Calculated properties

CaNaAt3 (P6_3/mmc, hexagonal), pressurized to 3 GPa / hybrid DFT (HSE06) / calculated smallest direct gap 2.297 eV
Ti2HfS6 (P-31m, trigonal) / DFT (LDA) (remark: doubtful: it includes the strain energy of another functional's geometry) / formation energy -1.52 eV/atom
La2Rh3Ni (R-3m) / hybrid DFT (HSE06) / lowest optical phonon at the zone centre (negative if imaginary) 80.53 cm⁻¹
CdPdNiIn (F-43m) / LAK / volume 17.4 Å³/atom
H (hydrogen) (I4/mmm, tetragonal), pressurized to 1 GPa / HSE06+D3 (remark: without LO-TO splitting) / highest zone-center phonon frequency 4354 cm-1; vs experimental value: H2 (P63/mmc) at ambient pressure: highest zone-centre phonon 4150 cm⁻¹ (coherent Raman spectroscopy of the Q1(0) vibron)
Sr2SnO4 (distrontium stannate) (Cmce, orthorhombic), pressurized to 5 GPa / rigid-ion Morse (force field) (remark: doubtful; without LO-TO splitting) / highest zone-center phonon frequency 926 cm-1
ordered Al2Hf0.5Ti0.5O5 (Amm2, orthorhombic) / DFT-PBEsol / mean electronic relative permittivity 3.848 / long-wavelength refractive index (mean over directions) 1.962
Hf4N4SO (Cmmm) / AK13 / mean electronic relative permittivity 5.014 / long-wavelength refractive index (mean over directions) 2.239